Simulation summary

monoclinic MoWSTe3 (space group C2/m, #12), atomically thin sheet, 2-layer by DFT (r2SCAN) → electron affinity 4.2 eV
double perovskite strontium magnesium tungstate (space group I4/m, #87), (1 0 0) surface plane, 5.6 Å thick by DFT (r2SCAN) → electron affinity 1.9 eV
Ga3PSb2 (space group Imm2), (100) surface, 8.3 Å film by DFT (r2SCAN) → electron affinity 3.9 eV
zincblende zinc sulphide (space group F-43m, #216), (1 1 0) surface plane, 5.7 Å thick by DFT (LDA) → electron affinity 3.8 eV; vs experimental value: electron affinity = 3.8 eV ((110) face, photoemission ionisation energy minus band gap)
rhombohedral Hf3SSe5 (space group R3, #146), atomically thin sheet, 2-layer by rSCAN → electron affinity 5.1 eV
orthorhombic Zn2BeS2Se (space group Imm2, #44), (0 1 0) surface plane, 16.7 Å thick by revPBE+D3(BJ) → electron affinity 3.0 eV
rhombohedral silver bifluoride (AgHF2) (space group R-3m, #166), (10-10) surface plane, 7.8 Å thick by DFT (PBE) → electron affinity 5.4 eV
tetragonal InKS2 (space group I-42d, #122), (1 1 0) surface plane, 5.1 Å thick by DFT (PBEsol) → electron affinity 2.4 eV
rhombohedral indium fluoride (InF3) (space group R-3c, #167), (11-20) surface plane, 8.1 Å thick by DFT (PBEsol) → electron affinity 6.5 eV
sodium chloride (NaCl), (001)-cut slab, ca. 14 Å thick by DFT (r2SCAN) → electron affinity 1.1 eV
orthorhombic titanium dioxide (TiO2) (space group Pnma, #62), (0 0 1) surface plane, 18.0 Å thick by PBEsol+U → electron affinity 3.5 eV; vs experimental value: TiO2 (phase not stated): electron affinity = 3.9 eV
monoclinic AlGaO3, (1 0 0) surface plane, 5.9 Å thick by HSE06@PBE → electron affinity 3.6 eV
rhombohedral Bi2Te2Se (space group R-3m, #166), atomically thin sheet, 2-layer by PBE+D3(BJ) → electron affinity 4.6 eV
BiSb7Te12 (space group R3m), sheet, 1 layer by HSE03 → electron affinity 4.1 eV
tetragonal InAlN2 (space group P4/mmm, #123), (1 1 0) surface plane, 6.6 Å thick by HSE06@PBE → electron affinity 3.1 eV
trigonal Ge2Sb2Se5 (space group P-3m1, #164), atomically thin sheet, number of layers: 1 by DFT (LDA) → electron affinity 5.0 eV
rhombohedral Hg2STe (space group R3m, #160), (11-20) surface plane, 8.7 Å thick by DFT (LDA) → electron affinity 4.7 eV
monoclinic zirconium dioxide (space group P21/c, #14), (0 1 0) surface plane, 7.9 Å thick by HSE06@PBE → electron affinity 1.4 eV; vs experimental value: ZrO2 (phase not stated): electron affinity = 2.4 eV
cadmium selenide (CdSe), (10-10)-cut slab, approx. thickness 15 Å, S instead of the outermost Se by hybrid DFT (HSE06) → electron affinity 4.3 eV
Sc4InN5 (space group C2/m), (100) surface, 13.8 Å film by HSEsol → electron affinity 3.2 eV
monoclinic SnZrS4 (space group P2/m, #10), atomically thin sheet, 2-layer by optB86b-vdW → electron affinity 6.5 eV
wurtzite MgTe (space group P63mc), (11-20) surface, 13.8 Å film by DFT (r2SCAN) → electron affinity 2.9 eV
orthorhombic CdMgF4 (space group Cmmm, #65), (1 0 0) surface plane, 10.4 Å thick by DFT (PBEsol) → electron affinity 4.9 eV
monoclinic BiCdS2Br (space group C2/m, #12), (1 0 0) surface plane, 13.3 Å thick by DFT (PBEsol) → electron affinity 4.2 eV
magnesium oxide (MgO), (0 0 1) surface plane, 10.4 Å thick by DFT (PBE) → electron affinity 1.4 eV; vs experimental value: MgO (Fm-3m): electron affinity = 1 eV
monoclinic MoWS2Se2 (space group Cm, #8), atomically thin sheet, 3-layer by DFT (PBEsol) → electron affinity 4.1 eV
orthorhombic BAl2P2As (space group Imm2, #44), (1 0 0) surface plane, 7.3 Å thick by DFT (PBE) → electron affinity 4.5 eV
chalcopyrite SnMgAs2, (1 1 0) surface plane, 8.6 Å thick by DFT (r2SCAN) → electron affinity 4.3 eV
rhombohedral ZnMgSe2 (space group R3m, #160), (11-20) surface plane, 16.6 Å thick by HSE06@PBE → electron affinity 3.7 eV
rhombohedral Al2NP (space group R3m, #160), (11-20) surface plane, 3.4 Å thick by hybrid DFT (HSE06) → electron affinity 2.9 eV
tetragonal CaRb2H4 (space group I4/mmm, #139), (0 0 1) surface plane, 14.6 Å thick by DFT (LDA) → electron affinity 1.5 eV
rhombohedral antimony sulfide (Sb2S3) (space group R-3m, #166), atomically thin sheet, 3-layer by PBE+D3(BJ) → electron affinity 5.1 eV